First-principles data

- Al3Co2Cu (I4/mmm): EAM (force field) (remark: without LO-TO splitting) highest optical phonon frequency at Γ 331 cm-1
- Li2SiSeO6 (R3): PBEsol (remark: without LO-TO splitting) highest optical phonon frequency at Γ 749 cm-1
- CaMoSe4 (I41/a): PET-MAD-S 1.6 (machine-learned potential) (remark: without LO-TO splitting) highest optical phonon frequency at Γ 346 cm-1
- C2H9N4O4As (Cc), pressure: 1.5 GPa: r2SCAN+D3(BJ) (remark: without LO-TO splitting) highest optical phonon frequency at Γ 3558 cm-1
- K2LaYO4 (P2/m): SevenNet-0+D3(BJ) (machine-learned potential) (remark: without LO-TO splitting) highest optical phonon frequency at Γ 475 cm-1
- C3H5NTe2 (P-1): r2SCAN+D3(BJ) (remark: without LO-TO splitting) highest optical phonon frequency at Γ 3213 cm-1
- Li2MgSe4Sn (I-4): MACE-MPA-0 (machine-learned potential) (remark: without LO-TO splitting) highest optical phonon frequency at Γ 327 cm-1
- AsZr3 (I-4): PET-OMat-S (machine-learned potential) (remark: without LO-TO splitting) highest optical phonon frequency at Γ 236 cm-1
- BaCa3Se4 (Cmmm): MACE-MPA-0 (machine-learned potential) (remark: without LO-TO splitting) highest optical phonon frequency at Γ 217 cm-1
- C12H16CdN2Se8 (C2/m): rVV10 (remark: without LO-TO splitting) highest optical phonon frequency at Γ 3112 cm-1
- beta-InSe, uniaxially strained by -2% along [0001]: r2SCAN+D3(BJ) (remark: without LO-TO splitting) highest optical phonon frequency at Γ 229 cm-1; vs measured: unstrained InSe (P63/mmc): highest zone-centre phonon = 227 cm⁻¹ (micro-Raman at room temperature)
- Ag2SnTe4Ti (Fmm2): PET-OMat-S (machine-learned potential) (remark: without LO-TO splitting) highest optical phonon frequency at Γ 261 cm-1
- As3Ga2In2Sb (P3m1): HSE06 (remark: without LO-TO splitting) highest optical phonon frequency at Γ 255 cm-1
- Al2Ir2MnNiZr2 (Fmm2): MACE-MPA-0 (machine-learned potential) (remark: without LO-TO splitting) highest optical phonon frequency at Γ 310 cm-1
- Co2GaLa2 (R-3m): MACE-MPA-0 (machine-learned potential) (remark: without LO-TO splitting) highest optical phonon frequency at Γ 230 cm-1
- Au2Ni7 (P-62m): PBEsol (remark: without LO-TO splitting) highest optical phonon frequency at Γ 289 cm-1
- Au2CTa2 (R-3m): MACE-MPA-0 (machine-learned potential) (remark: without LO-TO splitting) highest optical phonon frequency at Γ 434 cm-1
- Ba3O9Rh2Sr (P-3m1): PET-OMat-S (machine-learned potential) (remark: without LO-TO splitting) highest optical phonon frequency at Γ 703 cm-1
- Ag5Al6 (Immm): MACE-MPA-0 (machine-learned potential) (remark: doubtful: it relaxed to a cell whose proportions differ from the given one's by over 8%; without LO-TO splitting) highest optical phonon frequency at Γ 259 cm-1
- Be2Se2Te5Zn5 (R3m): PET-OMat-S (machine-learned potential) (remark: without LO-TO splitting) highest optical phonon frequency at Γ 505 cm-1
- Co3Cu8 (C2/m): EAM (force field) (remark: without LO-TO splitting) highest optical phonon frequency at Γ 286 cm-1
- Ge2IrNiSc (I-4m2): SevenNet-0 (machine-learned potential) (remark: without LO-TO splitting) highest optical phonon frequency at Γ 289 cm-1
- chalcopyrite GaLiTe2 (I-42d): PBEsol (remark: without LO-TO splitting) highest optical phonon frequency at Γ 321 cm-1; vs measured: highest zone-centre phonon = 340 cm⁻¹ (Raman and infrared spectra)
- Cd4HgSe3Te2 (Cm): Stillinger-Weber (force field) (remark: without LO-TO splitting) highest optical phonon frequency at Γ 242 cm-1